Computed values

Formula, Symmetry, Case, Functional, Remark, Result, measured
monoclinic Ni4In3Sn3, P2/c, -, HISS, -, D(E) averaged from about 0.4 eV below to about 0.4 eV above E_F 0.277 states/eV per atom, -
tetragonal GaAl4N2As3, I-4m2, -, HSE06, -, atomic volume 16.8 Å3/atom, -
Hf2TiTe6, C2/m, -, HSEsol, -, computed bandgap 0.00 eV, -
rhombohedral K4HgP2, R-3m, -0.5% biaxial strain in the (11-20) plane, LDA, -, strain energy E_s 0.236 meV/atom; avg. in-plane stress (+ = tension) -0.230 GPa, -
FeCo2Ga, Fm-3m, -, r2SCAN+rVV10, -, net magnetic moment μ 1.28 μB per atom, saturation moment per atom 1.29 μB (at 4.2 or 5 K)
monoclinic AgTaI6, C2/m, on the lattice of NaTaI6, PBE0, -, computed minimum vertical band gap 1.734 eV, -
hexagonal GaSe, P63/mmc, -, r2SCAN-L, -, D(E) averaged from about 0.2 eV below to about 0.2 eV above E_F 0.377 states/eV per atom; average v_F 6.829 10⁵ m/s; energy relative to the I4/mmm phase 88.78 meV/atom, -
WMoCr2C2, Pm, -, GGA-PBEsol, without LO-TO splitting, ω_max(Γ) 773 cm⁻¹, -
Pb7Se6Te, R3m, -, HSE06, -, computed minimum vertical band gap 1.694 eV, -
UIn3, Pm-3m, -, GGA-PBEsol, not the ground state, ρ 10.23 g/cm3; average nearest-neighbor distance 3.221 Å; cell parameter a 4.555 Å; average of the 12 shortest interatomic distances from the In site 3.221 Å, a = 4.601 Å (diffraction)
MoRu5Si4, P4/mmm, -, r2SCAN+rVV10, doubtful, D(E) averaged from about 0.2 eV below to about 0.2 eV above E_F 0.230 states/eV per atom, -
monoclinic H8NC3Cl, P21/c, +1.2% uniaxial strain along [010], MACE-MPA-0 (machine-learned potential), -, atomic volume 10.5 Å3/atom, "unstrained H8NC3Cl (P21/c): volume 9.43 Å³/atom (293 K, diffraction)"
wurtzite ZnTe, -, -1.5% biaxial strain in the (11-20) plane, PBEsol+D3, -, average electron effective mass 0.12 m₀, "unstrained ZnTe (phase not stated): electron mass 0.122 m_e (3.5 K, cyclotron resonance)"
orthorhombic Pt2FeNi, Imm2, -, PBEsol+DMFT, -, computed bandgap 0.00 eV, -
tetragonal ordered Hf0.75Zr0.25Cu, P4/mmm, -, LDA, -, D(E) averaged from about 0.2 eV below to about 0.2 eV above E_F 1.362 states/eV per atom, -
orthorhombic ordered Ga0.2In0.6Al0.2N, Imm2, -, LDA, -, average electron effective mass 0.07 m₀, -
hexagonal LaGa2, P6/mmm, +2% uniaxial strain along [1-100], PET-OMat-S (machine-learned potential), -, atomic volume 24.4 Å3/atom, unstrained LaGa2 (P6/mmm): volume 23.71 Å³/atom (diffraction)
tetragonal Mg2HfPb, P4/mmm, -, r²SCAN, -, D(E) averaged from about 0.2 eV below to about 0.2 eV above E_F 0.408 states/eV per atom; average v_F 6.451 10⁵ m/s, -
cubic Lu2Ni2O7, Fd-3m, -, HISS, without LO-TO splitting, ω_max(Γ) 731 cm⁻¹, -
monoclinic ordered CdS0.4Se0.2Te0.4, Cm, -, HSE06, -, computed minimum vertical band gap 1.331 eV, -
monoclinic Cd2SnSe3S, Cm, +3.6% uniaxial strain along [001], HSE06, -, atomic volume 29.9 Å3/atom, -
trigonal ordered In0.5Ga0.5P0.25Sb0.75, P3m1, at 4 GPa, r²SCAN, -, computed bandgap 0.00 eV, -
tetragonal Ir8Ag, I4/mmm, -, r²SCAN, -, ρ 20.35 g/cm3; average nearest-neighbor distance 2.622 Å; cell parameter a 10.03 Å; unit-cell parameter c 2.671 Å; average of the 10 shortest interatomic distances from the Ir site 2.699 Å, -
rhombohedral SrPdBr6, R-3, "+2% uniaxial strain along [1-100], other dimensions held", DD-r2SCANH, -, computed minimum vertical band gap 2.159 eV, -
cubic Cr2Ru, Fd-3m, at 1.5 GPa, SCAN, -, atomic volume 11.8 Å3/atom, -
rhombohedral Pd3Te8, R-3, "+2.4% uniaxial strain along [0001], other dimensions held", mTASK, -, D(E) averaged from about 0.4 eV below to about 0.4 eV above E_F 0.478 states/eV per atom, -
Cd2GeSe4, Aem2, -, r²SCAN, -, atomic volume 27.3 Å3/atom, -
trigonal MnSe, P-3m1, -, LDA (VWN), -, computed minimum vertical band gap 0.966 eV, MnSe (F-43m): band gap 3.4 eV (film)
rhombohedral Cd3BeS4, R-3m, -, r²SCAN, -, ρ 5.367 g/cm3; average nearest-neighbor distance 2.606 Å; cell parameter a 3.700 Å; unit-cell parameter c 37.15 Å; average of the 6 shortest interatomic distances from the Be site 2.466 Å, -
Ba3CaRh2O8, P-3m1, -, PBEsol+DMFT, -, max. long-lived d moment (PM state) 0.651 μ_B; largest instantaneous d-shell magnetic moment 1.377 μ_B, -
orthorhombic Ca3Zn, Cmcm, -, MACE-MPA-0 (machine-learned potential), -, atomic volume 33.8 Å3/atom, -
cubic YB6, Pm-3m, +1% biaxial strain in the (110) plane, r²SCAN, -, D(E) averaged from about 0.2 eV below to about 0.2 eV above E_F 0.119 states/eV per atom; strain energy E_s 1.838 meV/atom; avg. in-plane stress (+ = tension) 3.115 GPa, -